DFT results

GGA-PBEsol predicts that Na4BaP2 [R-3m, no. 166] (remark: without LO-TO splitting) has a maximum zone-center phonon frequency (no LO-TO splitting) of 245 1/cm.
GGA-PBEsol gives 2H-YCuO2 [P6_3/mmc, no. 194] (-1.6% uniaxial strain along [0001]) (remark: without LO-TO splitting) a maximum zone-center phonon frequency (no LO-TO splitting) of 750 1/cm.
In the lab, CsAuC2 (P4/mmm) shows a highest zone-centre phonon of 1993 cm⁻¹ (powder, Raman). r²SCAN gives CsAuC2 [P4_2/mmc, no. 131] (remark: without LO-TO splitting) a maximum zone-center phonon frequency (no LO-TO splitting) of 2030 1/cm.
GGA-PBEsol gives PbGe5 [P-4m2] (remark: without LO-TO splitting) a maximum zone-center phonon frequency (no LO-TO splitting) of 266 1/cm.